DFT results

tetragonal PbTiO3 (space group P4mm) by GGA-PBEsol => volume 12.7 Å³ per atom [observed: volume = 12.67 Å³/atom (158 K, diffraction)]
orthorhombic PdIn2Zn (space group Pmm2, No. 25), in the PdCd2Zn lattice by r2SCAN meta-GGA => theoretical band gap 0.00 eV
orthorhombic Sc2GaN3 (space group Immm, No. 71) by GGA-PBEsol => formation energy -1.42 eV per atom
monoclinic LiAg2CrF6 (space group P2_1/c, No. 14) by PBE+U => lattice constant a 5.617 Å, lattice constant b 5.638 Å, lattice constant c 9.721 Å, β of the conventional cell 125.2 °
orthorhombic NbW3Si8 (space group Cmmm, No. 65), uniaxial strain ε = +2% along [010] by r2SCAN meta-GGA => density of states within about 0.4 eV of the Fermi level 0.227 states/eV per atom
AgCuAl (space group P3m1), +6.75% shear strain between [1-100] and [11-20] by GGA-PBEsol => mean distance to the nearest neighbour 2.576 Å, shortest distance from Cu to its first shell of neighbours 2.513 Å, longest distance from Cu to its first shell of neighbours 2.890 Å
trigonal WMoSe2Te2 (space group P3m1, No. 156) by rev-vdW-DF2 => volume 22.9 Å³ per atom
tetragonal Hf2ZrCr2N5 (space group I4/mmm, No. 139), in the Hf2ZrTi2N5 lattice by vdW-DF => net magnetic moment 0.56 μB per atom
orthorhombic PtIrAlAs (space group Pmn2_1, No. 31) by GGA-PBE => density 12.57 g/cm³, mean distance to the nearest neighbour 2.533 Å, lattice constant a 3.716 Å, lattice constant b 5.579 Å, lattice constant c 6.233 Å, mean distance from the Ir site to its 10 nearest neighbours 2.733 Å
trigonal In3PAsSb (space group P3m1, No. 156) by GGA-PBE (remark: doubtful) => elastic constant C44 21.04 GPa, Poisson's ratio (Hill average) 0.349, Vickers hardness (empirical estimate) 2.343 GPa, longitudinal speed of sound in a polycrystal 3.600 km/s, transverse speed of sound in a polycrystal 1.735 km/s, elastic Debye temperature 185.4 K
rhombohedral LaLuO3 (space group R-3c, No. 167) by r2SCAN meta-GGA => formation energy -3.74 eV per atom
cubic HgTaO3 (space group Pm-3m, No. 221) by GGA-PBEsol => density of states within about 0.2 eV of the Fermi level 0.304 states/eV per atom
tetragonal CaPbSn2O6 (space group P4/mmm, No. 123) by r2SCAN meta-GGA => theoretical band gap 2.38 eV
TaAsO (space group P21/c) by MACE-MPA-0 (machine-learned potential) => lowest optical phonon at the zone centre (negative if imaginary) 13.60 cm⁻¹
tetragonal CeAgCuGe2 (space group I-4m2, No. 119), +1% (001) biaxial strain by GGA-PBE => net magnetic moment 0.14 μB per atom
rhombohedral PbHgS2 (space group R3m, No. 160) by HSE06@PBE => theoretical band gap 1.37 eV